Compound  Symmetry  Method  Remark  Highest phonon wavenumber at q = 0 (without LO–TO splitting) [1/cm]  measured
TiO  P-62m  r²SCAN+U  without LO-TO splitting  568  -
orthorhombic YMgInS4  No. 74  r2SCAN meta-GGA  without LO-TO splitting  359  -
Ba2Cu2HfS5  C2/m  r2SCAN meta-GGA  without LO-TO splitting  334  -
cubic Cs2NaFeF6  No. 225  r²SCAN+U  without LO-TO splitting  486  -
monoclinic NiBSe3  No. 12  r²SCAN+rVV10  without LO-TO splitting  887  -
orthorhombic GdY7O12  No. 24  r2SCAN meta-GGA  without LO-TO splitting  590  -
betaII-Li2MnSiO4  -  r²SCAN+U  without LO-TO splitting  922  -
tetragonal AlSb  No. 136  r²SCAN+rVV10  without LO-TO splitting  334  AlSb (F-43m): highest zone-centre phonon 319 cm⁻¹ (infrared reststrahlen reflectivity)
tetragonal MgZr4N5  No. 87  r2SCAN meta-GGA  without LO-TO splitting  545  -
orthorhombic Sc3TaO7  No. 20  r2SCAN meta-GGA  has imaginary modes; without LO-TO splitting  948  -
Heusler Pd2MnSn  -  r2SCAN meta-GGA  without LO-TO splitting  177  -
BaPtV2O8  P-3  r2SCAN meta-GGA  without LO-TO splitting  948  -
monoclinic CoV2F9  No. 5  r²SCAN+U  has imaginary modes; without LO-TO splitting  706  -
tetragonal SrN2  No. 139  r2SCAN meta-GGA  without LO-TO splitting  1511  -
9R-BaMnO3  R-3m  r²SCAN+U  without LO-TO splitting  704  BaMnO3 (P63/mmc): highest zone-centre phonon 653 cm⁻¹ (295 K, far-infrared ellipsometry)
double perovskite LiPr2OsO6  -  r2SCAN meta-GGA  without LO-TO splitting  707  -